Simulation summary

## TaBiV2O10 [Pm], at 6 GPa
WC results
calculated band gap Eg: 0.28 eV

## SnSSe [P-3m1]
GW (G0W0@PBE) results
calculated band gap Eg: 1.24 eV
expt.: SnSSe (alloy, P-3m1): band gap = 1.59 eV (nanostructure, diffuse reflectance)